Computed values

Crystal  Space group  Method  E<sub>form</sub> [eV atom⁻¹]  experimental value
Cd<sub>2</sub>KMn<sub>2</sub>P<sub>3</sub>  R3m  r2SCAN+rVV10  -0.4  -
Cs5Na4Ce3F18  P1  r2SCAN+U  -3.5  -
BeCaH<sub>4</sub>  Cmcm  PBE0  -0.4  -
Li3BeMnN4  P-42m  PBE  -0.4  -
BO<sub>4</sub>RbSi  P6<sub>3</sub>  PBE  -2.4  -
SiTaTe  P4/nmm  r2SCAN+rVV10  -0.4  -
Pb2TiTcO6  C2/m  HSE06  -1.8  -
elpasolite Cs2NaScF6  Fm-3m, cubic  HSE06  -3.4  -
Co2TaTe2  Pnma  r2SCAN+rVV10  -0.3  -
B<sub>2</sub>Cl<sub>9</sub>Li<sub>3</sub>  P-1  r2SCAN  -1.5  -
EuIr<sub>5</sub>P<sub>3</sub>  Cmcm  PBE  -0.6  -
CsCd4Bi3  P4/mmm  r2SCAN  -0.2  -
Ca2Ni2CuSi4  Cmcm  r2SCAN  -0.6  -
Al<sub>2</sub>Au<sub>2</sub>In<sub>4</sub>Pt  P-3m1  r2SCAN  -0.5  -
CaLi<sub>2</sub>  P6<sub>2</sub>22  r2SCAN  0.1  CaLi2 (P63/mmc): formation enthalpy -8.701 kJ/mol (solution calorimetry in liquid Sn)
AlBiBr<sub>4</sub>  P3<sub>1</sub>  r2SCAN+D4  -0.9  -